First-principles data

Zn2SeTe in P3m1; DFT-r2SCAN; mean atomic volume 25.6 Å³/atom
tetragonal MnAl₂ in #123; DFT-r2SCAN; mean atomic volume 16.3 Å³/atom
tetragonal CoPt₃Al₁₂ in #123, -2.25% biaxial strain parallel to (001); DFT-PBEsol; mean atomic volume 14.0 Å³/atom
cubic VMnFeZn in #216; MACE-MPA-0 (machine-learned potential); mean atomic volume 12.4 Å³/atom
rhombohedral LiYTi₂O₆ in #146, uniaxial [112̄0] strain of -0.5%; DFT-HSE06; mean atomic volume 10.8 Å³/atom
cubic silver in #225, -0.75% biaxial strain parallel to (111); DFT-PBEsol (remark: doubtful: the k-mesh, or the interpolation on it, may be too coarse); mean atomic volume 16.5 Å³/atom; vs measured: unstrained Ag (Fm-3m): volume 16.87 Å³/atom (diffraction)
NiAs-type PtSn in P63/mmc; MACE-MPA-0 (machine-learned potential); mean atomic volume 20.9 Å³/atom; vs measured: volume 19.81 Å³/atom (diffraction)
monoclinic manganese pyrophosphate in #14; PET-OMat-S (machine-learned potential); mean atomic volume 11.9 Å³/atom; vs measured: Mn2P2O7 (C2/m): volume 11.45 Å³/atom (diffraction)
UFe4Al8 in I4/mmm; MACE-MPA-0 (machine-learned potential); mean atomic volume 14.6 Å³/atom
hexagonal CdBrI in #186, at 4 gigapascals; rev-vdW-DF2; mean atomic volume 28.6 Å³/atom
triclinic Mg₆FeCoC₈ in #2; DFT-PBEsol; mean atomic volume 11.4 Å³/atom
Ti4InPbN2 in P-6m2; r2SCAN-L; mean atomic volume 14.9 Å³/atom